Computed values

AuPd2Zn (P4/mmm)
functional: HISS
remark: doubtful: it relaxed to a cell whose proportions differ from the given one's by over 8%
volume per atom: 15.3 Å3/atom

Cs2TiBr4Cl2 (I4/mmm, tetragonal)
functional: optB88-vdW
volume per atom: 32.8 Å3/atom

rhombohedral indium monoselenide, at 1.5 GPa
functional: r2SCAN+D3(BJ)
volume per atom: 28.2 Å3/atom

Be2Cd2STe3 (P-4m2, tetragonal)
functional: PBEsol+D3
volume per atom: 24.6 Å3/atom

W2SiP (P4mm)
functional: PBEsol
volume per atom: 13.7 Å3/atom

CuNiGe3O8 (Cm, monoclinic), -2.25% biaxial strain in the (100) plane
functional: PET-OMat-S (machine-learned potential)
volume per atom: 10.4 Å3/atom

Ba-Cu-Au compound Ba4Cu3Au (P-6m2, hexagonal)
functional: PET-OMAD-S (machine-learned potential)
volume per atom: 36.4 Å3/atom

cesium potassium zirconium fluoride CsKZrF6 (P312, trigonal)
functional: r2SCAN
volume per atom: 23.2 Å3/atom

Ba4Se3Te (I4/mmm, tetragonal), +0.5% uniaxial strain along [110]
functional: WC
volume per atom: 37.2 Å3/atom

SrCaAuP (F-43m)
functional: MACE-MPA-0 (machine-learned potential)
volume per atom: 25.3 Å3/atom

lanthanum silver zinc arsenide LaAgZnAs2 (P3m1, trigonal)
functional: PBEsol
volume per atom: 22.0 Å3/atom

AgZrPO5 (C2/c, monoclinic)
functional: PBEsol
volume per atom: 13.4 Å3/atom

YVO4 (I41/amd)
functional: LDA
volume per atom: 12.7 Å3/atom
experiment: volume = 13.28 Å³/atom (diffraction)

Ta-Al compound TaAl (P-6m2, hexagonal)
functional: vdW-DF
volume per atom: 17.7 Å3/atom

BaMgAg (P4/nmm)
functional: PBEsol
volume per atom: 30.2 Å3/atom

magnesium rhodium nickel carbide MgRh2NiC (P4/mmm, tetragonal), -2.4% biaxial strain in the (110) plane
functional: WC
volume per atom: 12.0 Å3/atom

CaCsSCl (R3m)
functional: r2SCAN+rVV10
volume per atom: 30.3 Å3/atom

V-W-Rh-Pd compound VWRhPd (Pmmm, orthorhombic)
functional: HSE06
volume per atom: 14.0 Å3/atom

gold oxide Au3O (P-31m, trigonal)
functional: r2SCAN+SOC
volume per atom: 15.6 Å3/atom

chalcopyrite CdGeAs2 (I-42d), +1.5% uniaxial strain along [110]
functional: SCAN
volume per atom: 25.3 Å3/atom

Cd4SbAsCl2 (I-4)
functional: r2SCAN
volume per atom: 31.1 Å3/atom

Pd-Zn compound Pd3Zn (Pm-3m, cubic), -0.75% biaxial strain in the (001) plane
functional: WC
volume per atom: 14.3 Å3/atom

Ru-Rh-Pt-Al compound RuRhPtAl3 (Amm2, orthorhombic)
functional: r2SCAN
volume per atom: 13.5 Å3/atom

WInO4 (Cmmm)
functional: HSE06
volume per atom: 11.9 Å3/atom